First-principles data

AlGa2As3 [I-4m2, #119], neutral As(Ga), 30-atom supercell; PBE0@PBE; computed widest gap near the Fermi level 1.438 eV; computed gap between filled and empty levels 1.438 eV
GaIn2As2Sb [Pmm2, #25]; HSE12; computed widest gap near the Fermi level 0.492 eV; computed gap between filled and empty levels 0.492 eV
Al5Ga2InN8 [Pmm2, #25]; HSE06 hybrid DFT; computed widest gap near the Fermi level 3.250 eV; computed gap between filled and empty levels 3.250 eV
enargite-type Cu3PSe4; TPSSh (remark: doubtful: the result may owe much to the strain of another method's geometry); computed widest gap near the Fermi level 0.800 eV; computed gap between filled and empty levels 0.800 eV [expt.: band gap 1.4 eV (powder, 295 K, diffuse reflectance)]
AgScFr2Cl6 [I4/mmm, #139], S(Cl), on 1 of 18 sublattice sites; r2SCAN+D3(BJ); computed widest gap near the Fermi level 3.027 eV; computed gap between filled and empty levels 0.000 eV
Ge5Si7 [Pmm2, #25], Sn(Ge) (site 4 of 5), 20% Sn substitution; HSE06 hybrid DFT (remark: doubtful); computed widest gap near the Fermi level 0.699 eV; computed gap between filled and empty levels 0.699 eV
InLi2NaF6 [R3, #146], Zn(Li) (site 1 of 2), on 1 of 8 sublattice sites; HSE06 hybrid DFT; computed widest gap near the Fermi level 6.700 eV; computed gap between filled and empty levels 0.000 eV
rock-salt AlN, Cl(N), 6.25% Cl substitution; HSE06 hybrid DFT (remark: doubtful: the moment doesn't fit the electron count, so bands are partly filled on this k-mesh); computed widest gap near the Fermi level 3.849 eV; computed gap between filled and empty levels 0.000 eV; net spin moment of the cell 1.5 μB; largest spin moment on one atom 0.093 μB [expt.: undoped AlN (2H, P63mc): band gap 6.2 eV (direct)]
W2SeTe3, sheet; r2SCAN meta-GGA; computed widest gap near the Fermi level 1.220 eV; computed gap between filled and empty levels 1.220 eV
In2ScNaCl6 [R3, #146], neutral V(In) (site 1 of 2), 30-atom supercell; HSE06 hybrid DFT; computed widest gap near the Fermi level 2.085 eV; computed gap between filled and empty levels 0.969 eV; net spin moment of the cell 0.999 μB; largest spin moment on one atom 0.447 μB
Cd6S2Se3Te [P3m1], neutral Se interstitial, 48-atom cell; r2SCAN+D3(BJ); computed widest gap near the Fermi level 0.363 eV; computed gap between filled and empty levels 0.363 eV
VRb2F4 [I4/mmm, #139], neutral Vac(F) (next to 2 V), 28-atom supercell; HSE06 hybrid DFT; computed widest gap near the Fermi level 1.676 eV; computed gap between filled and empty levels 1.676 eV; net spin moment of the cell 1 μB; largest spin moment on one atom 2.521 μB
Li2CaPbCl6 [R3]; HSE06 hybrid DFT; computed widest gap near the Fermi level 5.257 eV; computed gap between filled and empty levels 5.257 eV
AlIn2As2Sb [I-4m2, #119], S(As), on 1 of 10 sublattice sites; HSE06 hybrid DFT; computed widest gap near the Fermi level 0.500 eV; computed gap between filled and empty levels 0.000 eV
V2Sr3AsO7 [Cm, #8], near configuration; r2SCAN meta-GGA; computed widest gap near the Fermi level 0.877 eV; computed gap between filled and empty levels 0.663 eV
PdGeSe3 [C2/m, #12], Sb(Se) (site 1 of 3), on 1 of 18 sublattice sites; r2SCAN meta-GGA; computed widest gap near the Fermi level 0.523 eV; computed gap between filled and empty levels 0.523 eV